Simulation summary

| Formula | Symmetry | Case | Functional | Remark | Result | experiment |
|---|---|---|---|---|---|---|
| DyPd15Sn4 | P4/mmm | (113) surface | DFT-r2SCAN | - | surface energy per unit area 1.4 J m-2 | - |
| Ho4InSe2 | Cmcm | (023) surface | r2SCAN+rVV10 | - | surface energy per unit area 1.1 J m-2 | - |
| YMn4Al8 | I4/mmm | - | r2SCAN+DMFT at 600 K with a fixed double counting | - | spectral weight on magnetic ions normalised to the total at the poorer edge of the DMFT energy gap, assigned 0 if there is no gap or a broad band sets it 0.00 % | - |
| Mn2CrSbO6 | R3 | - | r2SCAN+U | - | magnetization M 0.0 μB per atom | - |
| MgCN2 | R-3m | (01-12) facet | DFT-r2SCAN | - | surface energy per unit area 0.6 J m-2 | - |
| Cu4S3Br | Pmn21 | - | DFT-HSE06 | - | theoretical E_gap 0.0 eV | - |
| Heusler Fe2VSi | - | - | DFT-r2SCAN | - | mass density 7.10 g/cm^3; formation energy with respect to competing phases -20 meV atom⁻¹; E_coh 5.03 eV/atom; N(EF) 0.36 per eV per atom | - |
| ScB3O6 | C2 | - | DFT-r2SCAN | - | shear modulus 26 GPa; Young's modulus 70 GPa | - |
| gamma-CoV2O6 | P-1 | - | DFT-HSE06 | - | theoretical minimum direct band gap 3.02 eV; mass density 4.21 g/cm^3; formation energy with respect to competing phases 38 meV atom⁻¹ | - |
| C15 CaAl2 | Fd-3m | (311) facet | DFT-r2SCAN | - | surface energy per unit area 1.0 J m-2 | - |
| Na2Te2O7 | Imma | - | DFT-r2SCAN | - | clamped-ion permittivity ε∞ computed with the r2SCAN functional 3.50 | - |
| Ag3PS4 | I-42m | - | DFT-HSE06 | - | theoretical minimum direct band gap 2.46 eV | Ag3PS4 (Pmn21): band gap 2.43 eV (powder, diffuse reflectance) |
| Ti2Sn3O10 | Cmm2 | - | HSE06, with r2SCAN's spin-orbit correction | - | theoretical bandgap of the PV cell absorber 3.60 eV | - |
| TaNbC2 | R-3m | - | DFT-r2SCAN | - | V/N 11 Å³ per atom | - |
| TaCo2Al5 | I4/mmm | - | DFT-r2SCAN | - | mass density 6.68 g/cm^3; formation energy with respect to competing phases 25 meV atom⁻¹; E_coh 4.85 eV/atom; N(EF) 0.14 per eV per atom | - |
| MgGeF6 | R-3 | metal: Mg | r2SCAN+rVV10 | - | reduction limit V_red (vs. Mg) 2.35 V; Mg capacity of the first reduction step 508 mAh/g; oxidative stability limit versus magnesium 6.28 V; specific capacity for magnesium removal in the first oxidation step 254 mAh/g | - |
| Na2NiVF7 | Imma | - | r2SCAN+U | - | magnetization M 0.0 μB per atom | - |
| ZrVO4 | P2/c | - | derived from the RPA on the spins' coupling (on r2SCAN+U's orbitals) | too small to rank the orders | energy gain of the best antiparallel spin arrangement over parallel alignment in the random phase approximation 2 meV per magnetic atom | - |
| Ca3La(CN2)2F5 | Cm | - | DFT-r2SCAN | - | clamped-ion permittivity ε∞ computed with the r2SCAN functional 3.11 | - |
| Li2SnF6 | P-31m | - | DFT-HSE06 | - | theoretical minimum direct band gap 7.90 eV | - |
| InBi | F-43m | - | the relaxation of a second structure type (r2SCAN+rVV10) | - | Eg(rock salt) − Eg(starting phase) at the DFT level 0.00 eV; volume change on transformation to the rock-salt structure -20.5 % | - |
| TiCu2P | I41/amd | - | DFT-r2SCAN | - | magnetization M 0.0 μB per atom | - |
| TaVO4 | Cmmm | - | DFT-HSE06 | - | maximum on-site magnetic moment 1.55 Bohr magnetons; μ_0M_s 0.00 T; magnetic energy difference ΔE = E_other − EFM (lowest-energy other order) -4 meV per magnetic atom | - |
| IrVO5 | Pnma | - | r2SCAN+U | - | compression modulus 101 GPa | - |